DFT results

| crystal | symmetry | expt. | functional | remark | result |
|---|---|---|---|---|---|
| ScInSi₂O₇ | C2/m, no. 12 | - | MACE-MPA-0 (machine-learned potential) | - | polycrystalline shear modulus in the Voigt-Reuss-Hill approximation 65.50 GPa; Young's modulus E in the Hill approximation 171.7 GPa; highest zone-center phonon frequency of the computed cell 1085 cm^-1; ΔE vs. C2 order -4.062 meV atom⁻¹; Poisson's ratio (Hill) 0.310; polycrystalline longitudinal sound velocity 7.660 km s⁻¹ |
| β-CuBr | P63mc | - | r2SCAN+D3(BJ) | - | polycrystalline shear modulus in the Voigt-Reuss-Hill approximation 10.68 GPa; Young's modulus E in the Hill approximation 30.00 GPa; single-crystal elastic constant C11 65.18 GPa; single-crystal elastic constant C12 46.90 GPa; single-crystal elastic constant C13 41.49 GPa |
| In₂Ga₄ScAlS₁₂ | P1, no. 1 | - | MACE-MPA-0 (machine-learned potential) | doubtful: it relaxed to a cell whose proportions differ from the given one's by over 8% | polycrystalline shear modulus in the Voigt-Reuss-Hill approximation 16.48 GPa; Young's modulus E in the Hill approximation 41.72 GPa; Poisson's ratio (Hill) 0.266; polycrystalline longitudinal sound velocity 3.760 km s⁻¹; vt (polycrystal) 2.123 km s⁻¹; Debye temperature from elastic constants 251.2 K |
| Au | - | shear modulus 27 GPa (approximate value), Young's modulus 78.5 GPa (fcc, hard-drawn metal), C11 192.3 GPa (single crystal, 300 K, adiabatic), C12 157 GPa (fcc), C44 42 GPa (cubic, single crystal, 296.5 K), Poisson's ratio 0.44 (annealed) | PET-OMat-S (machine-learned potential) | - | polycrystalline shear modulus in the Voigt-Reuss-Hill approximation 2.34 GPa; Young's modulus E in the Hill approximation 6.97 GPa; single-crystal elastic constant C11 132.3 GPa; single-crystal elastic constant C12 131.1 GPa; single-crystal elastic constant C44 5.14 GPa; Poisson's ratio (Hill) 0.491 |
| Ag₂FBr | R3̄m, no. 166 | - | PET-MAD-S 1.6 (machine-learned potential) | - | polycrystalline shear modulus in the Voigt-Reuss-Hill approximation 10.91 GPa; Young's modulus E in the Hill approximation 30.60 GPa; single-crystal elastic constant C11 81.22 GPa; single-crystal elastic constant C12 59.09 GPa; single-crystal elastic constant C13 43.38 GPa; single-crystal elastic constant C33 49.77 GPa |
| Eu₂SnTiO₆ | P4/mmm, no. 123 | - | MACE-MPA-0 (machine-learned potential) | - | polycrystalline shear modulus in the Voigt-Reuss-Hill approximation 90.80 GPa; Young's modulus E in the Hill approximation 229.9 GPa; single-crystal elastic constant C11 296.6 GPa; single-crystal elastic constant C12 94.34 GPa; single-crystal elastic constant C13 96.59 GPa; single-crystal elastic constant C33 303.9 GPa |
| Sc₂GaN₃ | P3̄m1, no. 164 | - | PBE | - | polycrystalline shear modulus in the Voigt-Reuss-Hill approximation 104.1 GPa; Young's modulus E in the Hill approximation 266.4 GPa; single-crystal elastic constant C11 396.4 GPa; single-crystal elastic constant C12 124.8 GPa; single-crystal elastic constant C13 90.46 GPa |
| zincblende GaN | F4̄3m, no. 216 | C11 285 GPa (4.7 K, picosecond acoustics); GaN (F-43m): Young's modulus 293 GPa (film, Berkovich nanoindentation), C12 149 GPa (film, 515 nm, 295 K, surface Brillouin scattering), C44 157.7 GPa (film, 515 nm, 295 K, surface Brillouin scattering); GaN (hexagonal, P63mc): shear modulus 121 GPa (Voigt average of measured single-crystal stiffnesses) | PBEsol | - | polycrystalline shear modulus in the Voigt-Reuss-Hill approximation 105.2 GPa; Young's modulus E in the Hill approximation 265.9 GPa; single-crystal elastic constant C11 269.8 GPa; single-crystal elastic constant C12 146.8 GPa; single-crystal elastic constant C44 150.6 GPa |